Simulation summary

beta-dimolybdenum nitride
functional: BEEF-vdW
lattice constant a: 4.261 Å
lattice constant c: 8.039 Å
expt.: a = 4.2, c = 8 Å (diffraction)

rock-salt europium(II) selenide in Fm-3m, no. 225
functional: HSEsol
elastic constant C33: 120 GPa
elastic constant C44: 23.6 GPa
elastic constant C66: 23.6 GPa
expt.: C44 = 22.8 GPa (cubic, 77 K)

Nb2AlC MAX phase in P63/mmc
functional: r2SCAN+D3
isotropic shear modulus: 124 GPa
isotropic Young's modulus: 305 GPa
isotropic Poisson's ratio: 0.234
elastic constant C11: 336 GPa
elastic constant C12: 111 GPa
elastic constant C13: 127 GPa
expt.: shear modulus = 117 GPa (polycrystal, ultrasonic speeds of sound), Young's modulus = 286 GPa (polycrystal, ultrasonic speeds of sound), Poisson's ratio = 0.21 (polycrystal, ultrasonic speeds of sound)

herzenbergite (tin(II) sulfide)
functional: BEEF-vdW, with its ensemble's spread
energy of formation: -0.5 eV/atom
expt.: formation enthalpy = -102 kJ/mol

alpha-CsCl in Pm-3m
functional: vdW-DF2
longitudinal speed of sound: 2.91 km/s
transverse speed of sound: 1.62 km/s
Debye temperature: 160 K
expt.: longitudinal speed of sound = 2.839 km/s (CsCl structure, polycrystal, derived from elastic constants and density, VRH average), transverse speed of sound = 1.586 km/s (CsCl type, 298 K, Hill average from single-crystal constants, ultrasonic pulse), Debye temperature = 175 K

B1 tantalum monocarbide
functional: B3LYP
lattice constant a: 4.490 Å
expt.: a = 4.459 Å (NaCl type)

CuSe3Br in Pmna
functional: revPBE
remark: it relaxed far from the starting structure
calculated least direct gap: 1.24 eV

BiMnO<sub>3</sub> (bismuth manganite) in C2/c, no. 15
functional: DFT (PBE)
remark: the same as without the splitting, since it is a metal in PBE
highest phonon at Γ with LO-TO splitting: 506 cm⁻¹

TlAgSe<sub>2</sub> in P-31m, no. 162
functional: HSEsol
volume: 27 Å³/atom
expt.: volume = 28.01 Å³/atom (diffraction)

CdSb (cadmium antimonide) in Pbca, no. 61
functional: r2SCAN+D3
calculated band gap: 0.4 eV
expt.: band gap = 0.46 eV

Y<sub>2</sub>Mo<sub>4</sub>O<sub>15</sub> in P2<sub>1</sub>/c, no. 14
functional: rVV10
lattice constant a: 6.859 Å
lattice constant b: 9.679 Å
lattice constant c: 10.616 Å
cell angle β: 105.70 degrees
expt.: a = 6.811, b = 9.583, c = 10.512 Å (monoclinic, single crystal, 293 K, single-crystal X-ray diffraction, on the paper's own axes)

D022 niobium trialuminide in I4/mmm, no. 139
functional: HSE06 hybrid DFT
lattice constant a: 3.825 Å
lattice constant c: 8.594 Å
expt.: a = 3.844, c = 8.605 Å (D022)

TlInP<sub>2</sub>Se<sub>6</sub> in P-1, no. 2
functional: r2SCAN+D4
energy of formation: -0.4 eV/atom

KCu<sub>4</sub>AsS<sub>4</sub> in P2<sub>1</sub>, no. 4
functional: revPBE
remark: it relaxed far from the starting structure
energy of formation: -0.3 eV/atom

cubic rubidium tetrahydroborate in F-43m, no. 216
functional: DFT-LDA
lattice constant a: 6.668 Å

monoclinic CDP in P2<sub>1</sub>/m, no. 11
functional: HSEsol, Reuss's bound, as under hydrostatic pressure
bulk modulus: 22 GPa

TeCl<sub>4</sub> (tellurium tetrachloride) in C2/c, no. 15
functional: r2SCAN+rVV10, corrected for spin-orbit coupling
calculated least direct gap: 3.10 eV

CoGa<sub>3</sub> in P4<sub>2</sub>/mnm, no. 136
functional: BLYP
energy of formation: -0.2 eV/atom
expt.: formation enthalpy = -118 kJ/mol (give or take 0.023, by high-temperature direct synthesis calorimetry)

β-KBiSe<sub>2</sub>
functional: LAK
volume: 32 Å³/atom
expt.: volume = 30.22 Å³/atom (298 K, diffraction)

ZrW<sub>2</sub>O<sub>8</sub> (zirconium tungstate) in P2<sub>1</sub>3, no. 198, r2SCAN-optimized structure
functional: DD-r2SCANH with spin-orbit coupling
calculated band gap: 6.7 eV
expt.: optical gap = 4.0 eV (at an unstated temperature)

titanite-type CaSi<sub>2</sub>O<sub>5</sub> in C2/c, no. 15
functional: PBE+D3
elastic constant C33: 355 GPa
elastic constant C44: 25.6 GPa
elastic constant C66: 89.9 GPa

B1 silver(I) chloride
functional: r2SCAN+rVV10
static permittivity: 10
expt.: static permittivity = 12.3 (rock salt (B1), at 1 MHz)

MnPS<sub>3</sub> (manganese phosphorus trisulfide) in C2/m, no. 12
functional: rev-vdW-DF2
lattice constant a: 6.009 Å
lattice constant b: 10.420 Å
lattice constant c: 6.723 Å
cell angle β: 107.15 degrees
expt.: a = 6.083, b = 10.534, c = 6.801 Å (powder XRD refinement, on the paper's own axes)

B1 praseodymium arsenide
functional: HSE06+D3
lattice constant a: 5.983 Å
expt.: a = 6 Å (NaCl type (B1))